DD-PBE0 run on TaNa2CsSe4 [I-42m, #121], keeping the CsNa2VSe4 lattice finished: calculated energy band gap = 3.40 eV
WC run on SrB2S4 [R-3, #148], (0001) in-plane biaxial strain of +2% finished: calculated energy band gap = 2.95 eV
mBJ run on AgZnSeH [R-3m], on the lattice of NaZnSeH finished: calculated energy band gap = 2.56 eV
DFT-LDA run on Ti2Au2C [R-3m] finished: calculated energy band gap = 0.00 eV
GGA-PBEsol run on Pb7S5Se2 [C2/m] finished: calculated energy band gap = 0.18 eV
HSE12 run on Ag8Hf [I4/mmm, #139] finished: calculated energy band gap = 0.00 eV
BEEF-vdW run on Li2SOH2 [Pmn21, #31] finished: calculated energy band gap = 3.64 eV
GGA-PBEsol run on Mn3FePd4 [P2/m], +0.5% biaxial strain in the (001) plane finished: calculated energy band gap = 0.00 eV
GLLB-SC run on GaCsSe3 [Cc, #9] finished: calculated energy band gap = 3.42 eV; vs observed: GaCsSe3 (monoclinic, one-dimensional chains with diselenide units, P21/c): band gap = 2.17 eV (powder, UV/vis diffuse reflectance)
HSE06+D3(BJ) run on gold monosulfide [P63/mmc, #194] finished: calculated energy band gap = 0.00 eV
GGA-PBEsol run on TaCo4Ga3 [I4/mmm] finished: calculated energy band gap = 0.00 eV
GGA-PBEsol run on Nb8TaZr3 [R3m, #160], (10-10) in-plane biaxial strain of +0.5% finished: calculated energy band gap = 0.00 eV